Simulation summary

Cu1 Si1 (space group Immm)
functional: HSE06
remark: without LO-TO splitting
highest Γ-point phonon frequency: 427 cm⁻¹

Na1 O1 Rb1 (space group F-43m)
functional: r2SCAN
E_f: -1.07 eV/atom

Nb1 Rh1 (space group P4/mmm), shear strain of +1.2% between the [100] and [001] directions
functional: HSE06
calculated electronic band gap: 0.00 eV
experiment: unstrained Nb1 Rh1 (L1_0, P4/mmm): band gap 0 eV (a metal, no gap)

Al4 As1 P1 Sb2 (space group Cm)
functional: LDA
conduction-band effective mass: 0.14 m_0

Ga3 Hf1 Pt3 Zr2 (space group Amm2)
functional: LDA
remark: doubtful: it includes the strain energy of another functional's geometry
E_f: -0.99 eV/atom

Mg3 O6 Sn2 Zn1 (space group Pm)
functional: rVV10
E_f: -2.07 eV/atom

ordered ZnSe0.625Te0.375 (space group P3m1)
functional: PET-OMAD-S (machine-learned potential)
K_0: 56 GPa

O6 Sb2 Sn1 Sr1 (space group R3)
functional: r2SCAN
remark: doubtful
average high-frequency dielectric constant: 3.551
n_avg (long-wavelength limit, mean over directions): 1.885
birefringence (n_e − n_o): -0.048

Al1 B1 F4 (space group I-42m)
functional: DD-RSH-CAM
calculated electronic band gap: 6.89 eV

Pd1 Ru4 Si5 (space group P4/mmm)
functional: PBEsol
volume: 12.6 Å^3/atom

Cu10 Pt1 Rh1 (space group C2/m)
functional: HSE06
E_f: -0.06 eV/atom

ordered Sr0.5Ca0.5Cl2 (space group Cmmm)
functional: GW (G0W0@r2SCAN)
calculated smallest direct gap: 8.675 eV

Cu2 In3 Sc1 (space group P6/mmm)
functional: r2SCAN
E_f: -0.03 eV/atom

In7 P4 Sb3 (space group R3m)
functional: PBEsol
volume: 29.2 Å^3/atom

Au1 P1 S2 (space group Pm), (100)-plane biaxial strain: -1%
functional: rVV10
remark: without LO-TO splitting
highest Γ-point phonon frequency: 558 cm⁻¹

Cs1 Li1 Se1 (space group P4/nmm)
functional: PBEsol
static dielectric constant: 9.2

Ag1 Ca6 Pt1 (space group Amm2)
functional: r2SCAN+D3(BJ)
DOS within ~0.2 eV of E_F: 0.719 states/eV per atom

Ga1 Ir2 Y2 (space group Immm)
functional: HISS
DOS within ~0.2 eV of E_F: 0.320 states/eV per atom
Voigt–Reuss–Hill shear modulus: 46.93 GPa
polycrystalline Young's modulus (Hill): 126.5 GPa
Voigt-Reuss-Hill Poisson ratio ν_VRH: 0.348
longitudinal sound speed in the polycrystalline material: 4.373 km s⁻¹
aggregate shear-wave velocity V_S: 2.113 km s⁻¹

RbCdP (space group P4/nmm)
functional: PBEsol
m_h* (harmonic average over directions): 0.464 m_0
Voigt–Reuss–Hill shear modulus: 17.51 GPa
polycrystalline Young's modulus (Hill): 43.61 GPa
elastic tensor component C11: 69.55 GPa
elastic tensor component C12: 14.07 GPa

α-SrSiO3 (space group C2/c), -0.8% biaxial strain in the (100) plane
functional: HSE06
d_max from O to its first coordination shell: 1.670 Å
ε_zz (z normal to the (100) plane): 0.630 %

ordered Ge0.25Si0.75 (space group P-4m2), +2.4% strain along [100], no Poisson relaxation
functional: r2SCAN-L
strain energy: 6.524 meV atom⁻¹
uniaxial tensile stress (negative in compression): 4.171 GPa

Cs1 In2 K1 O2 (space group Cm), shear strain of +1.2% between the [001] and [010] directions
functional: PBEsol
calculated electronic band gap: 0.71 eV

Al2 Au4 Sc1 Ti1 (space group P4/mmm)
functional: r2SCAN
remark: without LO-TO splitting
highest Γ-point phonon frequency: 270 cm⁻¹

Al1 Cd1 (space group P-6m2), periodic 3/3 multilayer
functional: HSE12s
calculated electronic band gap: 0.00 eV

Ga1 In4 P2 Sb3 (space group R3m)
functional: HSE06
E_f: -0.23 eV/atom

ordered Mg0.25Zn0.75Te (space group P-43m), (110)-plane biaxial strain: -1.5%
functional: GW (G0W0@PBE)
calculated smallest direct gap: 2.231 eV
experiment: unstrained Mg0.25Zn0.75Te (alloy, F-43m): band gap 2.4 eV (UV-vis-NIR transmittance)

F6 Pd1 Sn1 (space group R-3), (0001)-plane biaxial strain: +0.75%
functional: PBEsol
remark: without LO-TO splitting
highest Γ-point phonon frequency: 509 cm⁻¹

As1 Hg2 I2 (space group P-1)
functional: LDA
volume: 27.9 Å^3/atom

In1 P1 (space group P4/nmm)
functional: HSE06+D3(BJ)
calculated electronic band gap: 0.00 eV
experiment: In1 P1 (phase not stated): band gap 1.42 eV (direct, at low temperature)

ordered CdS0.8Se0.2 (space group R3m), at 6 GPa
functional: BLYP
calculated electronic band gap: 0.88 eV

Mo1 O6 Ta1 V2 (space group R3)
functional: HSE06
remark: doubtful
largest atomic spin magnetic moment: 2.514 Bohr magnetons

B1 Pt1 (space group P-3m1)
functional: SevenNet-l3i5 (machine-learned potential)
E_f: -0.15 eV/atom